| Crystal | Symmetry | Case | Method | Result | lab value |
|---|---|---|---|---|---|
| RuFe2ZnC | P4/mmm | at 10 GPa | DFT-PBEsol | lattice parameter along the a axis 3.709 Å; lattice parameter c 3.923 Å; D_calc 8.930 g cm⁻³; mean distance to the closest neighbouring atom 2.029 Å; shortest center-to-vertex distance in the C coordination polyhedron 1.854 Å; largest C–ligand distance in the first coordination shell 1.961 Å | - |
| CrRaS2 | #129 | spin-paired calculation | DFT-r2SCAN | lattice parameter along the a axis 4.517 Å; lattice parameter c 9.168 Å; D_calc 6.074 g cm⁻³; mean distance to the closest neighbouring atom 2.537 Å | - |
| La2Na2SbCl5 | #139 | at a pressure of 1 GPa | r2SCAN+D3(BJ) | lattice parameter along the a axis 6.065 Å; lattice parameter c 17.55 Å; D_calc 3.204 g cm⁻³; mean distance to the closest neighbouring atom 2.860 Å; shortest center-to-vertex distance in the La coordination polyhedron 2.734 Å; largest La–ligand distance in the first coordination shell 3.033 Å | - |
| AlKSe2 | #122 | at a pressure of 6 GPa | DFT-HSE06 | lattice parameter along the a axis 7.083 Å; lattice parameter c 7.746 Å; D_calc 3.829 g cm⁻³; mean distance to the closest neighbouring atom 2.532 Å; shortest center-to-vertex distance in the K coordination polyhedron 3.096 Å; largest K–ligand distance in the first coordination shell 3.096 Å | - |
| C20H10N2 | P-1 | at 6 GPa | r2SCAN+D3(BJ) | lattice parameter along the a axis 3.429 Å; b 11.76 Å; lattice parameter c 12.85 Å; D_calc 1.795 g cm⁻³; mean distance to the closest neighbouring atom 1.166 Å; shortest center-to-vertex distance in the H coordination polyhedron 1.073 Å | C20H10N2 (P-1): a = 3.79, b = 12.861, c = 13.503 Å (100 K, X-ray diffraction, on the paper's own axes) |
| ordered Hf0.5Ti0.5Nb0.5Ta0.5C2 | #2 | (100) in-plane biaxial strain of -2.4% | DFT-r2SCAN | lattice parameter along the a axis 5.538 Å; b 6.182 Å; lattice parameter c 6.182 Å; D_calc 10.49 g cm⁻³; mean distance to the closest neighbouring atom 2.195 Å; shortest center-to-vertex distance in the Hf coordination polyhedron 2.243 Å | - |
| CaSrTi2O6 | I-42m | at 4 GPa | DFT-r2SCAN | lattice parameter along the a axis 5.401 Å; lattice parameter c 7.803 Å; D_calc 4.661 g cm⁻³; mean distance to the closest neighbouring atom 2.055 Å | - |
| Ge3SiC | #46 | - | DFT-r2SCAN | lattice parameter along the a axis 3.743 Å; b 5.092 Å; lattice parameter c 18.80 Å; D_calc 4.784 g cm⁻³; mean distance to the closest neighbouring atom 2.119 Å | - |
| corundum-type Ta2Mg4O9 | - | (11-20) in-plane biaxial strain of -1% | DFT-PBEsol | lattice parameter along the a axis 5.130 Å; lattice parameter c 13.87 Å; D_calc 6.281 g cm⁻³; mean distance to the closest neighbouring atom 1.960 Å; shortest center-to-vertex distance in the O coordination polyhedron 1.901 Å; largest O–ligand distance in the first coordination shell 2.190 Å | unstrained Ta2Mg4O9 (P-3c1): a = 5.161, c = 14.043 Å |
| GaZnNO | #29 | uniaxial strain ∥ [100]: -3% | DFT-r2SCAN | lattice parameter along the a axis 5.406 Å; b 6.507 Å; lattice parameter c 5.244 Å; D_calc 5.946 g cm⁻³; mean distance to the closest neighbouring atom 1.928 Å; shortest center-to-vertex distance in the Ga coordination polyhedron 1.908 Å | - |
| Ba2CuO3 | Immm | -2.4% uniaxial strain along [010] | DFT-r2SCAN | lattice parameter along the a axis 3.829 Å; b 4.017 Å; lattice parameter c 13.15 Å; D_calc 6.342 g cm⁻³; mean distance to the closest neighbouring atom 2.207 Å; shortest center-to-vertex distance in the Cu coordination polyhedron 1.941 Å | - |
| Pb3SnMn2 | #42 | (001) in-plane biaxial strain of -1.2% | DFT-PBEsol | lattice parameter along the a axis 5.465 Å; b 9.479 Å; lattice parameter c 9.843 Å; D_calc 11.08 g cm⁻³; mean distance to the closest neighbouring atom 2.831 Å; shortest center-to-vertex distance in the Mn coordination polyhedron 2.732 Å | - |